| Crystal | Symmetry | System | Theory | Remark | Result | experiment |
|---|---|---|---|---|---|---|
| cadmium pyroarsenate | C2/c, No. 15 | - | MS-PBEl | doubtful: it includes the strain energy of another functional's geometry | formation energy -1.16 eV per atom | - |
| barium-I | - | -1.5% biaxial strain in the (001) plane | r²SCAN | - | phonon-limited resistivity at 300 K 25.0 μΩ cm | unstrained Ba (Im-3m): resistivity 33.2 μΩ cm (polycrystal, 293 K, handbook value) |
| Al5PAs4 | I-4m2, No. 119 | - | GW (G0W0@HSE06) | - | calculated smallest direct gap 2.193 eV | - |
| Nb2W2CN3 | Pmm2, No. 25 | - | r²SCAN+SOC | - | volume 10.6 Å³ per atom | - |
| Ca4PCl5 | C2/m, No. 12 | +2% uniaxial strain along [100], other dimensions held | DD-PBE0 | - | calculated band gap 3.94 eV | - |
| Al4NP2Sb | P-4m2, No. 115 | +0.8% biaxial strain in the (110) plane | r²SCAN | - | calculated band gap 0.49 eV | - |
| tetragonal strontium carbide | - | -1.2% biaxial strain in the (110) plane | HSE06 | - | lattice constant a 4.096 Å; lattice constant c 6.713 Å; density 3.293 g/cm³; mean distance to the nearest neighbour 1.744 Å; shortest distance from C to its first shell of neighbours 1.250 Å; longest distance from C to its first shell of neighbours 1.250 Å | unstrained SrC2 (I4/mmm): a = 4.11 Å; unstrained SrC2 (tetragonal, I4/mmm): density 3.2 g/cm³ |
| Cd3Mn3S2Se4 | P-3m1, No. 164 | - | PBEsol | not the ground state | density 6.274 g/cm³; mean distance to the nearest neighbour 2.649 Å; lattice constant a 3.792 Å; lattice constant c 18.75 Å; mean distance from the Mn site to its 6 nearest neighbours 2.645 Å | - |
| Ti2V3S4Se6 | P3m1, No. 156 | on the lattice of Ti2Sn3S4Se6 | HSE03 | - | calculated band gap 0.00 eV | - |
| Na6AgAuO2 | P-6m2, No. 187 | - | PBEsol | - | calculated band gap 0.34 eV | - |
| BaSrGa2 | P4/mmm, No. 123 | - | PBEsol+D3(BJ) | doubtful: it includes the strain energy of another functional's geometry | formation energy -0.35 eV per atom | - |
| In2GaN2As | P3m1, No. 156 | +3% shear strain between [1-100] and [11-20] | r²SCAN | - | mean distance to the nearest neighbour 2.131 Å; shortest distance from In to its first shell of neighbours 2.168 Å; longest distance from In to its first shell of neighbours 2.236 Å | - |